Simulation summary

DFT (PBE) predicts that YInOSe [Pmm2] has a calculated density of 4.336 g/cm³, an average nearest-neighbor distance of 2.479 angstrom, a lattice parameter along the a axis of 3.811 angstrom, a lattice parameter b of 4.636 angstrom, a c of 6.475 angstrom and a mean nearest-neighbour (NN) distance of indium for a coordination number of 4 of 2.907 angstrom.
DFT (PBE) gives orthorhombic Zr2SrBaO6 [Pmma] (m/n superlattice, m = 2, n = 2) a calculated density of 5.633 g/cm³, an average nearest-neighbor distance of 2.262 angstrom, a lattice parameter along the a axis of 5.948 angstrom, a lattice parameter b of 4.202 angstrom, a c of 11.87 angstrom and a mean nearest-neighbour (NN) distance of barium for a coordination number of 12 of 2.990 angstrom.
DFT (PBEsol) gives rhombohedral Hf3CN [R-3] a calculated density of 13.37 g/cm³, a lattice parameter along the a axis of 5.567 angstrom and a mean nearest-neighbour (NN) distance of hafnium for a coordination number of 4 of 2.257 angstrom.
DFT (PBEsol) gives Cd2Zn2TeSe2S [R3m] (2 + 2 superlattice) a calculated density of 5.399 g/cm³, an average nearest-neighbor distance of 2.489 angstrom, a lattice parameter along the a axis of 4.184 angstrom, a c of 81.95 angstrom, a mean nearest-neighbour (NN) distance of tellurium for a coordination number of 4 of 2.640 angstrom and a mean nearest-neighbour (NN) distance of sulfur for a coordination number of 4 of 2.493 angstrom.
r2SCAN meta-GGA predicts that orthorhombic SnAlNi2Cu3Ag [Pmm2] (m/n superlattice, m = 2, n = 2) has a calculated density of 8.709 g/cm³, an average nearest-neighbor distance of 2.576 angstrom, a lattice parameter along the a axis of 3.878 angstrom, a lattice parameter b of 3.890 angstrom, a c of 14.20 angstrom and a mean nearest-neighbour (NN) distance of tin for a coordination number of 12 of 2.719 angstrom.
PBE+D3(BJ) predicts that ZnSnO2 [P4/nmm] (4 + 4 superlattice) has a calculated density of 5.988 g/cm³, an average nearest-neighbor distance of 2.107 angstrom, a lattice parameter along the a axis of 3.895 angstrom, a c of 15.80 angstrom, a mean nearest-neighbour (NN) distance of tin for a coordination number of 4 of 2.254 angstrom and a mean nearest-neighbour (NN) distance of zinc for a coordination number of 4 of 2.017 angstrom.
PBE+D3(BJ) predicts that rhombohedral TaSeS [R3m] (m/n superlattice, m = 4, n = 4) has a calculated density of 8.197 g/cm³, an average nearest-neighbor distance of 2.519 angstrom, a lattice parameter along the a axis of 3.375 angstrom, a c of 71.94 angstrom, a mean nearest-neighbour (NN) distance of sulfur for a coordination number of 3 of 2.472 angstrom and a mean nearest-neighbour (NN) distance of selenium for a coordination number of 3 of 2.588 angstrom.
DFT (PBE) gives orthorhombic FeSb2 [Pnnm] a calculated density of 8.025 g/cm³, an average nearest-neighbor distance of 2.575 angstrom, a lattice parameter along the a axis of 5.757 angstrom, a lattice parameter b of 6.506 angstrom, a c of 3.307 angstrom and a mean nearest-neighbour (NN) distance of iron for a coordination number of 6 of 2.577 angstrom. In experiments on FeSb2 (Pnnm), the density is 8.27 g/cm³ (seinajokite, marcasite type) and a = 5.825, b = 6.531, c = 3.195 Å (marcasite, X-ray diffraction, on the paper's own axes).
DFT (PBE) predicts that orthorhombic NbTaN2 [Imm2] (m/n superlattice, m = 1, n = 1) has a calculated density of 11.45 g/cm³, an average nearest-neighbor distance of 2.226 angstrom, a lattice parameter along the a axis of 2.913 angstrom, a lattice parameter b of 2.915 angstrom, a c of 10.31 angstrom and a mean nearest-neighbour (NN) distance of niobium for a coordination number of 6 of 2.249 angstrom.
DFT (PBE) predicts that orthorhombic RhNiPt3CoFe2 [Pmm2] (m/n superlattice, m = 1, n = 1) has a calculated density of 14.07 g/cm³, an average nearest-neighbor distance of 2.621 angstrom, a lattice parameter along the a axis of 3.807 angstrom, a lattice parameter b of 3.815 angstrom, a c of 7.458 angstrom and a mean nearest-neighbour (NN) distance of nickel for a coordination number of 12 of 2.640 angstrom.
r2SCAN meta-GGA predicts that cubic SnAlHf6 [Pm-3] has a calculated density of 12.03 g/cm³, an average nearest-neighbor distance of 2.818 angstrom, a lattice parameter along the a axis of 5.517 angstrom and a mean nearest-neighbour (NN) distance of hafnium for a coordination number of 14 of 3.206 angstrom.
DFT (PBE) predicts that tetragonal WNb [P4/mmm] (m/n superlattice, m = 3, n = 3) has a calculated density of 13.51 g/cm³, an average nearest-neighbor distance of 2.794 angstrom, a lattice parameter along the a axis of 3.231 angstrom, a c of 9.777 angstrom, a mean nearest-neighbour (NN) distance of tungsten for a coordination number of 8 of 2.782 angstrom and a mean nearest-neighbour (NN) distance of niobium for a coordination number of 8 of 2.831 angstrom.